DFT results

Crystal & Space group & Case & experiment & Method & Remark & Result \\
\hline
Ba2Hf2N3F3 & #115 & - & - & PET-MAD-S 1.6 (machine-learned potential) & - & formation enthalpy -2.61 eV atom⁻¹ \\
TiTaSi2 (titanium tantalum silicide) & #25 & - & - & GGA-PBE & - & volume 15.3 Å3/atom \\
CuO & P63mc & - & CuO (C2/c): volume 10.13 Å³/atom (diffraction) & SevenNet-0 (machine-learned potential) & - & volume 11.6 Å3/atom \\
TaPt2S6 (tantalum platinum sulfide) & #12 & - & - & rev-vdW-DF2 & - & density of states within about 0.2 eV of the Fermi energy 0.517 states/eV per atom \\
PbSiC2 & #156 & (0001) biaxial strain, ε = -2% & - & GGA-PBE & - & volume 13.9 Å3/atom \\
MoReC2Se2 & #10 & - & - & LDA & - & volume 14.9 Å3/atom \\
Ag3CuCl2Br2 & R-3m & at 1 GPa & - & PW91 & doubtful: the gap is so narrow that the bands may be crossed or inverted & calculated E_g (direct) 0.081 eV \\
GaAlN2 (gallium aluminum nitride) & #156 & - & - & GGA-PBE & - & cell parameter a 3.173 Å; c-axis lattice parameter 10.28 Å; density ρ 4.624 g/cm3; avg. NN distance r_NN 1.925 Å; minimum first-shell coordination distance d_min of Al 1.908 Å; longest Al–X distance (X = first-shell neighbor) 1.923 Å \\